First-principles data

We ran DFT-PBEsol on tin magnesium fluoride (SnMg₂F₆) [#189] (-0.5% uniaxial strain along [0001]) and found that its calculated min. direct gap is 4.051 eV.

When Nb3TiO8 [Pmmm] is calculated with DFT-PBEsol, the calculated VBM–CBM gap is 0.00 eV.

When intermetallic Ti₃Co₄ [#139] is calculated with DFT (r2SCAN) (remark: doubtful: two programs disagree under PBEsol), the net magnetic moment μ is 0.72 μB per atom.

We ran MS2 on CoSn [Pm-3m] (on the lattice of CoAl) (remark: doubtful) and found that its spin polarization around the Fermi energy is -71.57 % and its highest spin magnetic moment among all atomic sites is 0.611 μB.

We ran AM05 on intermetallic Ni₃AgIn₄ [#229] (remark: doubtful) and found that its electronic DOS in a window of about ±0.4 eV centered on the Fermi energy is 0.453 states/eV per atom.

We ran hybrid DFT (HSE06) on In2AlPAs2 [P3m1] (at 1.5 GPa) and found that its conduction-band effective mass is 0.09 m_e.

When strontium metatantalate (SrTa₂O₆) [#123] (-1% biaxial strain in the (001) plane) is calculated with hybrid DFT (HSE06), the calculated VBM–CBM gap is 3.59 eV. In the lab, unstrained SrTa2O6 (Pnma) shows a band gap of 4.4 eV (powder, diffuse-reflection absorption spectroscopy).

When Hg₆Zn₄Se₂TeS₇ [#6] is calculated with DFT-PBEsol, the formation energy per atom is -0.35 eV per atom.